At the r2SCAN meta-GGA level, RuRh (P-6m2) shows a DOS within ~0.2 eV of E_F of 1.073 states/eV per atom, a ⟨v_F⟩ of 4.727 10⁵ m/s, a G_H of 148.9 GPa, a Young's modulus (Voigt–Reuss–Hill average) of 385.6 GPa, a single-crystal elastic constant C11 of 541.9 GPa and a single-crystal elastic constant C12 of 191.4 GPa.
At the r2SCAN+D3(BJ) level, Zr4PdAu intermetallic (#123) shows a ΔH_f of -0.49 eV/atom.
At the r2SCAN meta-GGA level, RbGeP (#160) shows an average volume per atom of 26.9 Å3/atom.
Experimentally, Sc2S3 (Fddd) has a band gap of 2.78 eV. At the r2SCAN meta-GGA level, Sc2S3 (C2/m) shows a calculated lowest direct bandgap of 1.888 eV.
Experimentally, SrCuO2 (Cmcm) has a highest zone-centre phonon of 580 cm⁻¹ (single crystal, polarized far-infrared reflectivity fit). At the PBEsol+D4 level, infinite-layer SrCuO2 (#123) (remark: without LO-TO splitting) shows a highest-frequency Γ mode without LO–TO splitting of 529 cm-1.
According to PET-OMAD-S (machine-learned potential), scandium disilicide (#63) (at the lattice parameters of ScGe2) has a min. optical phonon freq. at Γ (imag. as negative) of 113.8 cm-1.
At the r2SCAN+SOC level, La3Bi6SbAs2 (#12) (-0.5% equibiaxial strain in (010)) shows a DOS within ~0.4 eV of E_F of 0.581 states/eV per atom.
According to DFT (PBEsol), GeSi5 (#44) (-2.25% uniaxial deformation along [010]) (remark: without LO-TO splitting) has a highest-frequency Γ mode without LO–TO splitting of 509 cm-1.
According to LMBJ, tin silicide (SnSi7) (#121) (-2% equibiaxial strain in (001)) has a calculated lowest direct bandgap of 1.254 eV.
At the MACE-MPA-0 (machine-learned potential) level, Ru2PtNi intermetallic (#65) (+1.6% equibiaxial strain in (100)) shows a ΔE vs. the undeformed cell of 10.08 meV/atom and an average in-plane stress (tensile positive) of 7.155 GPa.
According to DFT-LDA, gold aluminum sulfide (AuAlS2) (#166) (remark: without LO-TO splitting) has a highest-frequency Γ mode without LO–TO splitting of 483 cm-1.
At the r2SCAN+D4 level, Cu6InAl intermetallic (#187) shows an average volume per atom of 12.8 Å3/atom.
At the HSE06 hybrid DFT level, Ga7P5As2 (R3m) shows a calculated E_g of 1.92 eV.
According to MS0, Mg2YFe2 (I4/mmm) has a ΔH_f of 0.14 eV/atom.
According to DFT (PBEsol), Gd3As2Bi (#164) has a v_t (polycrystal) of 2.134 km s⁻¹ and a Debye temperature from elastic wave velocities of 236.9 K.
According to MS0, BaHfAs2O8 (#147) (remark: doubtful) has a hole eff. mass (directional harmonic avg.) of 2.107 m_e.